ZnSiP2 (P-4m2, #115)
functional: DFT (r2SCAN)
energy of formation: -0.35 eV/atom
experiment: ZnSiP2 (I-42d): formation enthalpy = -123.9 kJ/mol, or -0.321 eV/atom

BaCaAg2Zn2 intermetallic (P-3m1, #164)
functional: MS-B86bl
density of states within about 0.2 eV of the Fermi level: 0.607 states/eV per atom

RhCu2Al3 intermetallic (P4/mmm, #123)
functional: vdW-DF-C09
volume: 13.2 Å³/atom

CuV2O6 (P-1)
functional: PBEsol+U
largest spin moment on one atom: 0.731 μB
experiment: ordered moment = 0.72 μB (for Cu, assuming one of two possible magnetic structures, extrapolated to 0 K, by neutron diffraction, on a powder)

B4P2AsSb (R3m, #160)
functional: PET-OMat-S (machine-learned potential)
remark: without LO-TO splitting
top optical phonon: 770 cm-1

W2RuIr intermetallic (I4/mmm, #139)
functional: DFT (r2SCAN)
theoretical band gap: 0.00 eV

zirconium niobium nitride Zr2NbN3 (Immm, #71)
functional: r2SCAN+D3(BJ)
volume: 11.5 Å³/atom

ScZrFeCo (P4mm)
functional: DFT (r2SCAN)
volume: 15.4 Å³/atom